Simulation summary

MgCd2ZnS4 (Cm, No. 8) was studied in optB88-vdW, where its CBM effective mass equals 0.17 mₑ.
Within DFT-PBE, SrZn2Sb2 (P-3m1, No. 164) is found to have a D_calc of 5.528 g/cm³, an average nearest-neighbor distance of 2.855 Å, a cell parameter a of 4.552 Å, a cell length c of 7.733 Å and a ⟨dNN⟩ (Zn site, 4-fold coordination) of 2.752 Å. In the lab, it shows a = 4.5, c = 7.716 Å (diffraction).
Within RPBE, Zn2SSe (P3m1, No. 156) (+2% (0001) biaxial strain) is found to have a min. optical phonon freq. at Γ (imag. as negative) of 58.40 cm⁻¹.
Within DFT-PBEsol, TiGeO4 (Cmmm) (at 5 GPa) is found to have a min. optical phonon freq. at Γ (imag. as negative) of 128.0 cm⁻¹.